According to r²SCAN+rVV10, Ba3P2O8 in No. 166 has a cell volume per atom of 14.5 Å³/atom. When it is measured, the volume is 14.63 Å³/atom (300 K, diffraction).
According to r2SCAN meta-GGA, Ni4Co2N in No. 65 has a shear modulus of 77 GPa and a Young's modulus (Y) of 205 GPa.